DFT results

Compound	Symmetry	Case	Theory	Result	experiment
Pb3Hg2SeTe4	R-3m	-	TM	energy of formation -0.2 eV/atom	-
ZnZr3N	Pmmm	-	PBEsol	energy of formation -0.9 eV/atom	-
Ga2Te3	Cc	-	PBEsol	elastic Debye temperature 187.5 K	Ga2Te3 (zinc-blende, F-43m): Debye temperature 245 K (polycrystal, from elastic constants, sound velocities)
B4MoTa2Zr	Pmm2, orthorhombic	-	r²SCAN	density 10.69 g/cm³; mean distance to the nearest neighbour 2.135 Å; lattice constant a 3.153 Å; lattice constant b 3.300 Å; lattice constant c 8.842 Å; mean distance from the Mo site to its 7 nearest neighbours 2.416 Å	-
LaBr2	R3m	-1.2% biaxial strain in the (0001) plane	optB88-vdW	computed band gap 0.0 eV	-
MgSiO3	C2/m	-	PBEsol	lowest optical phonon at the zone centre (negative if imaginary) 150.6 cm⁻¹; mean electronic relative permittivity 2.972; mean lattice thermal conductivity at 300 K 26.26 W/(m K); mean lattice thermal conductivity at 300 K with a single isotope of each element 26.79 W/(m K); long-wavelength refractive index (mean over directions) 1.724	MgSiO3 (Pbca): electronic permittivity 2.66 (along c, 60 K, polarised infrared reflectance); MgSiO3 (enstatite, Pbca): thermal conductivity 4.47 W/(m K) (293 K); MgSiO3 (phase not stated): refractive index 1.65 (at 589 nm)
CuGeNO	Pmmn, orthorhombic	-	mTASK	computed band gap 0.5 eV	-
CsKO3Sn2	C2, monoclinic	-	PBEsol+D3	energy of formation -1.6 eV/atom	-